trigonal Zn2SeTe [P3m1, #156], neutral Te_Se defect, 36-atom cell; PBE0; calculated widest gap near the Fermi level: 2.295 eV; calculated gap between filled and empty levels: 2.295 eV; vs expt.: undoped ZnSe0.5Te0.5 (alloy, F-43m): band gap = 2.12 eV
Zr2Ge, film with its surfaces parallel to the (100) planes, about 8 Å thick; hybrid DFT (HSE06); density of states within about 0.2 eV of the Fermi level: 0.904 states/eV per atom
cubic Cu3AsS4 [P-43m, #215], neutral V_S defect, 32-atom cell; BEEF-vdW; density of states within about 0.4 eV of the Fermi level: 0.365 states/eV per atom
trigonal Ir2Co2PbGeO12 [P31m, #157]; DFT (r2SCAN); volume: 10.4 Å³/atom
Rh2WO6 [P42/mnm], (001) surface, 9.0 Å film; hybrid DFT (HSE06) (remark: doubtful: this k-mesh is coarse for a metal); electron affinity: 3.66 eV
scotlandite (PbSO3); DFT (PBEsol); volume: 14.5 Å³/atom; vs expt.: volume = 14.77 Å³/atom (diffraction)
IrCu [C2/m], (100) surface, 4.3 Å film; hybrid DFT (HSE06) (remark: doubtful: it includes the strain energy of another functional's geometry); surface energy: 1.82 J/m2
tetragonal RuCu8 [I4/mmm, #139]; DFT (PBEsol); volume: 11.6 Å³/atom
MgPt2In [I4/mmm], (100) surface, 8.3 Å film; hybrid DFT (HSE06); calculated band gap: 0.00 eV
(100) tetragonal BaCuSeF surface [P4/nmm, #129], 8.3 Å film; DFT-LDA (remark: doubtful: it includes the strain energy of another functional's geometry); surface energy: 0.51 J/m2
(100) orthorhombic BaMg2O3 surface [Immm, #71], 8.9 Å film; hybrid DFT (HSE06); electron affinity: 1.53 eV
hexagonal YHBrI [P6_3mc, #186]; optB88-vdW; mean electron mass: 0.89 m_e
tetragonal CsLi2BaBr5 [P4/mmm, #123], S_Br defect (6-fold site), 1 in 20; DD-r²SCANH (remark: doubtful); calculated widest gap near the Fermi level: 3.845 eV
triclinic Sn2SSe3 [P1, #1]; PBEsol+D3(BJ); calculated widest gap near the Fermi level: 0.666 eV; calculated gap between filled and empty levels: 0.666 eV
(010) monoclinic BaPt2AsSb surface [P2_1/m, #11], 6.9 Å film; WC (remark: doubtful: the cell's symmetry or starting geometry may have kept it from a lower structure); work function: 3.65 eV
hexagonal Yb7Au3 [P6_3mc, #186], neutral Yb_i defect, 40-atom cell; DFT (r2SCAN) (remark: doubtful: the average over energy may be far from the value at the Fermi level itself, and can even change the other way); density of states within about 0.4 eV of the Fermi level: 5.723 states/eV per atom
AgIn3P2Se2 [P-4m2], Te substituting for P, 1 in 8; DFT (r2SCAN); lattice constant a: 4.256 Å; lattice constant c: 12.25 Å; mean distance from the doped site to its 4 nearest neighbours: 2.877 Å; change in volume per atom: 3.145 %
α-AgGaO2, Mo_Ga defect, 1 in 7; hybrid DFT (HSE06) (remark: doubtful: it includes the strain energy of another functional's geometry); substitution energy: 0.98 eV
(010) monoclinic Ta2Co3Cu3 surface [Cm, #8], 7.2 Å film; DFT (PBEsol); mean distance to the nearest neighbour: 2.458 Å; distance between the film's outermost nuclei: 5.478 Å; shortest distance between two atoms: 2.406 Å
trigonal Zr3SSe3Te2 [P3m1, #156], Nb_Zr defect (site 3 of 3), 1 in 12; r²SCAN+D3(BJ); lattice constant a: 3.799 Å; lattice constant c: 19.03 Å; mean distance from the doped site to its 6 nearest neighbours: 2.588 Å; change in volume per atom: -1.373 %
SrLu2O4 [I41/amd], S substituting for O, 1 in 16; hybrid DFT (HSE06); calculated widest gap near the Fermi level: 4.447 eV; calculated gap between filled and empty levels: 4.447 eV
orthorhombic HfNb2IrO8 [Cmmm, #65]; DFT (PBEsol); density of states within about 0.4 eV of the Fermi level: 0.143 states/eV per atom
Pb3S2Se [Immm], (010) surface, 12.0 Å film; r²SCAN+SOC; electron affinity: 3.52 eV
tetragonal Fe8Co [I4/mmm, #139]; DFT (PBEsol) (remark: without LO-TO splitting); top optical phonon: 324 cm-1
Ag3MnF7, film with its surfaces parallel to the (010) planes, about 11 Å thick (on the ordered crystal's own axes), with Na for the outermost Ag; vdW-DF2; largest spin moment on one atom: 2.617 μB
(100) tetragonal CaAu2Si2 surface [I4/mmm, #139], 12.9 Å film; DFT (r2SCAN); work function: 4.32 eV
(110) tetragonal Rh2AgZn3 surface [P4/mmm, #123], 8.6 Å film; DFT (r2SCAN); density of states within about 0.2 eV of the Fermi level: 0.395 states/eV per atom
(010) orthorhombic Zr2Ta2MoC5 surface [Imm2, #44], 6.8 Å film; hybrid DFT (HSE06); density of states within about 0.2 eV of the Fermi level: 0.240 states/eV per atom
tetragonal K2TiWN4 [I-4, #82], neutral V_K defect (site 1 of 2), 40-atom cell; TM (remark: doubtful: the moment doesn't fit the electron count, so bands are partly filled on this k-mesh); net spin moment of the cell: 0.748 μB; largest spin moment on one atom: 0.039 μB
orthorhombic Mo3W3Al8 [Amm2, #38]; DFT (r2SCAN); mean distance from Mo to its 14 nearest neighbours: 2.878 Å
tetragonal Ta5Te4 [I4/m, #87]; MACE-MPA-0 (machine-learned potential); bulk modulus: 22 GPa
(100) tetragonal Ta4N5 surface [I4/m, #87], 6.8 Å film; DFT (PBEsol); density of states within about 0.2 eV of the Fermi level: 0.263 states/eV per atom